DFT results

Crystal	Space group	System	measured	Theory	Remark	Volume [Å3/atom]
CuPt<sub>3</sub>	Pmmm, No. 47	-1.2% uniaxial deformation along [001]	-	MACE-MPA-0 (machine-learned potential)	-	14.8
cubic double perovskite CoO<sub>6</sub>Pb<sub>2</sub>Te	-	-	volume 12.82 Å³/atom (diffraction)	DFT (PBE)	not the ground state	13.2
Cd<sub>4</sub>Se<sub>3</sub>Te	Pmm2, No. 25	-	-	Stillinger-Weber (force field)	-	29.2
33R-SiC	R3m	-1.6% uniaxial strain along [0001]	unstrained SiC (P3m1): volume 10.34 Å³/atom (diffraction)	Tersoff (force field)	-	10.0
Co<sub>6</sub>NbW	P-6m2, No. 187	-	-	PET-OMat-S (machine-learned potential)	-	11.8
Al<sub>2</sub>AsInN<sub>2</sub>	P3m1, No. 156	-	-	DFT (PBEsol)	-	15.0
matlockite-type BaFI	-	-	volume 28.74 Å³/atom (diffraction)	DFT (PBE)	-	30.6
AuInSTe	R3m, No. 160	-	-	DFT (LDA)	-	26.9
Si<sub>2</sub>Th	I4/mmm, No. 139	-	Si2Th (P6/mmm): volume 20.38 Å³/atom (diffraction)	DFT (PBEsol)	-	19.8
BLiSe<sub>2</sub>	Cm, No. 8	at a pressure of 20 GPa	-	AM05	-	13.7
PbSe<sub>2</sub>Zn	P3m1, No. 156	at a pressure of 4 GPa	-	PET-OMAD-S (machine-learned potential)	-	26.5
Hf<sub>2</sub>MoSi<sub>2</sub>Ti	P2<sub>1</sub>/m, No. 11	+1.2% biaxial strain parallel to (010)	-	MACE-MPA-0 (machine-learned potential)	-	16.9
AuScSeTe	P3m1, No. 156	at a pressure of 2 GPa	-	PET-OMat-S (machine-learned potential)	-	27.7
CaO<sub>6</sub>Ta<sub>2</sub>	Fm-3m, No. 225	-	CaO6Ta2 (Pnma): volume 12.41 Å³/atom (diffraction)	DFT (PBE)	-	13.9
NbO<sub>4</sub>Y	P-4m2, No. 115	at a pressure of 6 GPa	NbO4Y (C2/c) at ambient pressure: volume 12.22 Å³/atom (diffraction)	PET-MAD-S 1.6 (machine-learned potential)	-	11.0
Ba<sub>2</sub>FeNbO<sub>6</sub>	I4/mmm, No. 139	-	-	RPBE	-	14.1